formula; symmetry; case; functional; remark; result; expt.
ilmenite-type zinc metasilicate; R-3; -; HSE06 hybrid DFT; -; "computed largest gap near E_F 5.588 eV; computed gap between the highest occupied and lowest unoccupied levels 5.588 eV"; -
chalcopyrite magnesium silicon arsenide; I-42d; neutral Li interstitial defect (Li_i), 32-atom cell, from the pure elements; PET-MAD-S 1.6 (machine-learned potential); -; defect formation energy -0.43 eV; -
HfZrS4; Pc; -; DFT (PBEsol); -; "mean separation ⟨d⟩ between zirconium and its 7 closest neighbors 2.603 Å; mean separation ⟨d⟩ between hafnium and its 7 closest neighbors 2.588 Å"; -
IrPtGe2(010) surface; Pmc2_1; 18.8 Å film; DFT (PBEsol); doubtful: it includes the strain energy of another functional's geometry; surface energy per unit area 1.95 J/m²; -
ScGaZnO4; R3m; Pb substitutional on Sc (Pb_Sc), 1 in 4; DFT (PBEsol); -; "cell parameter a 3.318 Å; c 25.61 Å; ⟨d⟩ from the doped site to its 6 NNs 2.317 Å; relative change in volume per atom 3.153 %"; -
TaSnSe4; C2/m; 2D sheet, 1 layer; DFT (PBE); -; near-Fermi-level density of states (DOS, window half-width ≈ 0.2 eV) 0.273 states/eV per atom; -
carbon (C); R-3; (10-11)-oriented surface, 4.0 Å film, hydrogen-capped; DFT (PBEsol); -; conduction band minimum below the vacuum level 1.09 eV; -
NiCuAl2; P4/mmm; -; SevenNet-0 (machine-learned potential); "doubtful: it relaxed to a cell whose proportions differ from the given one's by over 8%; without LO-TO splitting"; highest optical phonon frequency at Γ 303 1/cm; -
MgCd7S4Te2Se2; Pm; -; DFT (PBEsol); -; "ρ 5.092 g/cm3; mean distance to the closest neighbouring atom 2.568 Å; cell parameter a 6.984 Å; unit cell dimension b 4.278 Å; c 14.76 Å; cell angle beta (conventional cell) 90.02 deg"; -
D022 TaPd3; I4/mmm; -; DFT (PBE); -; volume per atom 15.5 Å³/atom; volume = 15.01 Å³/atom (diffraction)
scandium aluminate (ScAlO3); R3c; (11-20)-oriented surface, 5.1 Å film; DFT (PBE); -; computed lowest direct band-gap energy E_dir 3.657 eV; -
Ni2Cl3Br; C2/m; sheet, 1 layer; r²SCAN+rVV10; -; ionisation energy 6.93 eV; -
PtTe2; P-3m1; neutral Te-on-Pt antisite, 27-atom cell; PBE+D3(BJ); -; "mean outward relaxation of the nearest neighbours around the defect 0.231 Å; maximum host-atom displacement Δr_max 0.231 Å"; -
Zr2VW3Si3; Amm2; -; PET-OMat-S (machine-learned potential); -; volume per atom 16.1 Å³/atom; -
FeTaSe4; Cm; 2D sheet, 2 layers; PBE+D3(BJ); doubtful; computed E_g 0.00 eV; -
ordered GaSe0.5S0.5; R3m; 2D sheet, 3 layers; HSE06@PBE; -; computed lowest direct band-gap energy E_dir 2.120 eV; -
GeCSi6O16; P-4; -; DFT (PBEsol); -; "ρ 2.623 g/cm3; mean distance to the closest neighbouring atom 1.580 Å; cell parameter a 6.751 Å; c 7.072 Å; mean separation ⟨d⟩ between germanium and its 4 closest neighbors 1.747 Å; mean separation ⟨d⟩ between carbon and its 4 closest neighbors 1.391 Å"; -
Tl3AsS3; R3m; -; DFT (PBEsol); -; "cell parameter a 9.442 Å; c 6.955 Å"; a = 9.57, c = 6.991 Å (diffraction)
InGaAlN3; P3m1; Ge substitutional on Ga (Ge_Ga) (site 2 of 2), 25% Ge; DFT (PBEsol); -; "cell parameter a 3.276 Å; c 16.11 Å; ⟨d⟩ from the doped site to its 4 NNs 1.959 Å; relative change in volume per atom 0.828 %"; -
barium monosilicide (BaSi); Cmcm; (001)-oriented surface, 10.2 Å film; DFT-LDA; -; computed E_g 0.00 eV; -
rutile stannic oxide(100) surface; P4_2/mnm; 9.7 Å film; HSE06@PBE; -; computed lowest direct band-gap energy E_dir 2.924 eV; bulk SnO2 (rutile, P42/mnm): band gap = 3.5 eV
In2PSb; R3m; (11-20) surface, 4.4 Å film; r2SCAN meta-GGA; -; ionisation energy 5.27 eV; -
ZrTi2N3; P-3m1; -; DFT (PBE); -; formation energy per atom -1.70 eV/atom; -
Mg2Cd2Se3Te; Pmm2; neutral O interstitial defect (O_i), 32-atom cell, from the pure elements; revPBE+D3(BJ); doubtful: it includes the strain energy of another functional's geometry; defect formation energy -1.07 eV; -